Measurements on BaBr2 (Pnma) find a formation enthalpy of -180.4 kcal/mol (298 K). At the RPA level, orthorhombic BaBr$_2$ (Pnma) (r2SCAN+rVV10 optimized structure) shows a ΔH$_f$ of -2.57 eV per atom.

According to DFT (r2SCAN), Sn$_2$P$_2$Se$_6$ (P2$_1$/c) has a ΔH$_f$ of -0.29 eV per atom.

At the HSE06, corrected for spin-orbit coupling level, rhombohedral BiFeO$_3$ (R3c) shows a ΔH$_f$ of -1.32 eV per atom.

Measurements on Na2WO4 (Fd-3m) find a formation enthalpy of -1545 kJ/mol, or -2.287 eV/atom (reaction calorimetry). At the r2SCAN, corrected for spin-orbit coupling level, spinel Na$_2$WO$_4$ shows a ΔH$_f$ of -2.33 eV per atom.

According to vdW-DF2, orthorhombic LaGaO3 (Pnma) has a ΔH$_f$ of -2.87 eV per atom.

At the DFT (PBE) level, Mg$_7$Si$_4$O$_{14}$(OH)$_2$ (C2) shows a ΔH$_f$ of -2.58 eV per atom.

When NaI (Fm-3m) is measured, the formation enthalpy is -288 kJ/mol (298 K). At the PBE0 level, rock-salt NaI shows a ΔH$_f$ of -1.43 eV per atom.

According to r2SCAN0, chalcopyrite AgFeSe2 (I-42d) has a ΔH$_f$ of -0.52 eV per atom.

According to DFT (r2SCAN), Eu$_2$ZnGe$_2$OS$_6$ (P-42$_1$m) has a ΔH$_f$ of -1.42 eV per atom.

When Na2SO4 (Fddd) is measured, the formation enthalpy is -1387 kJ/mol (thenardite). At the RPBE level, thenardite (Na$_2$SO$_4$) (Fddd) shows a ΔH$_f$ of -1.67 eV per atom.

At the DFT (r2SCAN) level, 6H-perovskite Ba$_3$MgSb$_2$O$_9$ shows a ΔH$_f$ of -2.53 eV per atom.

At the optB86b-vdW level, CeCoIn$_5$ (P4/mmm) shows a ΔH$_f$ of -0.27 eV per atom.

At the revPBE level, tetragonal Ce1 Cu2 Si2 (I4/mmm) shows a ΔH$_f$ of -0.57 eV per atom.

Experimentally, ThSi2 (P6/mmm) has a formation enthalpy of -174.1 kJ/mol (hexagonal, 298 K). According to hybrid DFT (HSE06), AlB2-type ThSi$_2$ has a ΔH$_f$ of -0.65 eV per atom.

According to r2SCANh, high-temperature Ru$_2$Ge$_3$ has a ΔH$_f$ of -0.40 eV per atom.

Measurements on HgSO4 (Pmn21) find a formation enthalpy of -704 kJ/mol, or -1.22 eV/atom (orthorhombic). At the revPBE level, HgSO$_4$ (Pmn2$_1$) (remark: it relaxed far from the starting structure) shows a ΔH$_f$ of -0.83 eV per atom.